At the PBE+D3(BJ) level, trigonal OS3Zn4 in P3m1 (-1% (0001) biaxial strain) shows a volume of 17.6 Å³/atom.

Experimentally, unstrained NiSSb (P213) has a volume of 17.41 Å³/atom (diffraction). At the MACE-MPA-0 (machine-learned potential) level, cubic NiSSb in P213 (+2.4% (001) biaxial strain) shows a volume of 18.2 Å³/atom.

Experiment gives unstrained O2Zr (Pca21) a volume of 11.28 Å³/atom (diffraction). According to rigid-ion Morse (force field), ferroelectric orthorhombic O2Zr (+0.8% strain applied along the [001] axis) has a volume of 11.5 Å³/atom.

At the LDA level, hexagonal ordered W0.5Mo0.5S2 in P-6m2 shows a volume of 17.0 Å³/atom.